Simulation summary

As measured, Ba2YInTe5 (Cmc21) has a = 4.514, b = 20.087, c = 14.093 Å (153 K, X-ray diffraction, on the paper's own axes). PBE gives Ba2YInTe5 [Cmc21] a lattice constant a of 4.576 Å, a lattice constant b of 20.556 Å and a lattice constant c of 14.282 Å. Measurements on Pr2O3 (P-3m1) find a = 3.85, c = 6 Å (A-type (hexagonal La2O3 type)). PBEsol gives A-type praseodymium sesquioxide [P-3m1, trigonal] a lattice constant a of 3.872 Å and a lattice constant c of 6.021 Å. Experiment gives LaGaO3 (Pnma) a = 3.875 Å (perovskite, on the paper's own axes). PBE0 predicts that orthorhombic lanthanum gallium oxide [Pnma, orthorhombic] has a lattice constant a of 5.507 Å, a lattice constant b of 7.782 Å and a lattice constant c of 5.505 Å. As measured, Y2C (R-3m) has a = 3.617, c = 17.96 Å (anti-CdCl2 type). PBEsol predicts that anti-CdCl2-type yttrium hypocarbide has a lattice constant a of 3.565 Å and a lattice constant c of 18.233 Å. When Re3B (Cmcm) is measured, a = 2.89, b = 9.313, c = 7.258 Å (diffraction, on the paper's own axes). r2SCAN gives Re3B [Cmcm, orthorhombic] a lattice constant a of 2.897 Å, a lattice constant b of 9.341 Å and a lattice constant c of 7.279 Å. As measured, Sr2AlNbO6 (Fm-3m) has a = 7.786 Å (experimental cell edge). HSE06+D3 gives double perovskite strontium aluminum niobate a lattice constant a of 7.705 Å. Experiment gives BeSe (F-43m) a = 5.139 Å (sphalerite, 298 K). r2SCAN gives B3 beryllium selenide a lattice constant a of 5.170 Å. Experimentally, NaI (Fm-3m) has a = 6.47 Å (fcc, 298 K). revPBE+D3 gives NaI (sodium iodide) [Fm-3m, cubic] a lattice constant a of 6.339 Å. As measured, HfC (Fm-3m) has a = 4.64 Å. BEEF-vdW gives rocksalt hafnium monocarbide [Fm-3m, cubic] a lattice constant a of 4.654 Å. In experiments on RuSc (Pm-3m), a = 3.203 Å (CsCl type). vdW-DF2 gives CsCl-type RuSc a lattice constant a of 3.275 Å. r2SCAN-L predicts that K3Cu3Th2S7 [Cmcm] has a lattice constant a of 4.055 Å, a lattice constant b of 14.123 Å and a lattice constant c of 24.653 Å. Measurements on MgAl2O4 (Fd-3m) find a = 8.083 Å (face-centred cubic). revPBE+D3 gives magnesium aluminum oxide spinel a lattice constant a of 8.105 Å.